First-principles data

InLa₅Se₄ (space group I4/m, No. 87)
functional: r²SCAN+rVV10
volume per atom: 30 Å³ per atom

TmBi2O4Br (space group P4/mmm)
functional: DFT (r2SCAN)
volume per atom: 17 Å³ per atom
experimental value: volume 16.95 Å³/atom (diffraction)

Al₂CaSb₂O₇ (space group R32, No. 155)
functional: HSEsol
computed energy band gap: 4.2 eV

AlSe (space group R3m, No. 160)
functional: DFT (r2SCAN)
bulk modulus: 22 GPa

BeCd₃Se₄ (space group P4̄3m, No. 215)
functional: HSE06+D3
computed minimum direct band gap: 2.22 eV
computed band gap including spin-orbit coupling: 2.09 eV
calculated density: 5.65 g/cm³
formation energy ΔEcp relative to the most competing phases: 40 meV per atom

Zn8Fe4SbO4(PO4)7 (space group P1)
functional: r²SCAN+U
volume per atom: 12 Å³ per atom

TaZr₂₃N₁₂ (space group Pmm2, No. 25)
functional: DFT (r2SCAN)
volume per atom: 16 Å³ per atom

Zr₃HfN(010) surface (space group Pmn2₁, No. 31)
functional: DFT (r2SCAN)
meta-GGA (r2SCAN) adsorption energy for *F: -3.112 eV

orthorhombic AlLuO₃, F interstitial defect (Fᵢ)
functional: the study of a defect (r²SCAN, against HSE06's band edges)
defect formation energy at mid-gap under the most favorable growth conditions: 3.70 eV
formation energy of interstitial F at mid-gap, referenced to elemental F: 0.36 eV

AgOsGd₂ (space group Fm3̄m, No. 225)
functional: DFT (r2SCAN)
calculated density: 11.68 g/cm³
formation energy ΔEcp relative to the most competing phases: 55 meV per atom
E_coh: 4.95 eV/atom
DOS at the Fermi level: 0.56 per eV per atom

In2SnO5 (space group Pnma), As on In's site
functional: a hydrogen-like model (on r²SCAN's band mass)
remark: a hydrogen-like estimate
donor ionisation energy EC − ED calculated with HSE06: 0.01 eV
HSE06 ionization energy of the deepest defect level, measured from the nearer band edge: 0.04 eV

double perovskite UMgBa₂O₆
functional: a search for surface states (r²SCAN)
remark: may differ on a face or cut of like energy
computed energy depth to which empty surface states extend into the bandgap: 0.01 eV
computed intrusion of filled surface bands into the bulk gap: 0.79 eV
computed portion of the bandgap spanned by surface states: 0.80 eV

Dy2Fe12Al5 (space group R3m)
functional: DFT (r2SCAN)
volume per atom: 14 Å³ per atom

In₂O₃ (space group Pnma, No. 62)
functional: HSE06 with spin-orbit coupling where it matters, over all directions
effective mass of electrons: 0.17 mₑ
experimental value: In2O3 (Ia-3): electron mass 0.3 m_e (density-of-states)

BaNi5B2 (space group Immm)
functional: DFT (r2SCAN)
magnetization M: 0.0 μB per atom

Cd₈Se₇S (space group F4̄3m, No. 216)
functional: DD-r²SCANH with spin-orbit coupling
computed energy band gap: 1.8 eV

CrTlF₄ (space group C2/c, No. 15)
functional: r²SCAN+U
magnetization M: 0.0 μB per atom

Al15ZrW8O48 (space group P1)
functional: hybrid DFT (HSE06)
calculated density: 6.69 g/cm³
formation energy ΔEcp relative to the most competing phases: 100 meV per atom

RhSiS₃ (space group R3̄, No. 148)
functional: hybrid DFT (HSE06)
computed energy band gap: 1.7 eV

MnGeTe3 (space group R-3)
functional: r²SCAN+rVV10
bulk modulus: 31 GPa

Ga₂Ca₂O₅ (space group Ima2, No. 46)
functional: hybrid DFT (HSE06)
volume per atom: 12 Å³ per atom

Al₅La (space group P6/mmm, No. 191)
functional: DFT (r2SCAN)
average formation energy E_f for a vacancy set: 0.43 eV

Cd5SeS4 (space group R3m)
functional: HSE06+D3
volume per atom: 25 Å³ per atom

pyrite-type MgSe2 (space group Pa-3)
functional: an optimally tuned hybrid (PBE-based, with a spin-orbit correction)
computed direct–fundamental bandgap difference (optimally tuned hybrid functional): 0.20 eV